We ran PET-MAD-S 1.6 (machine-learned potential) on Mg2ZnHgSTe3 (Pmm2) and found that its formation energy per atom is -0.81 eV atom⁻¹.

When a slab cut parallel to the (010) plane of CaMgSi (about 9 Å thick) is calculated with DFT (PBE), the ionization potential is 3.43 eV.

We ran PET-OMat-S+D3(BJ) (machine-learned potential) on ordered Cs0.5K0.5Cl (C2/m) and found that its KCl–CsCl mixing energy (Pm-3m endmembers as reference) is 36.04 meV/atom.

We ran DFT (PBE) on epsilon-Ag3Sn and found that its V/N is 19.4 Å³/atom. Measurements on it find a volume of 18.49 Å³/atom (diffraction).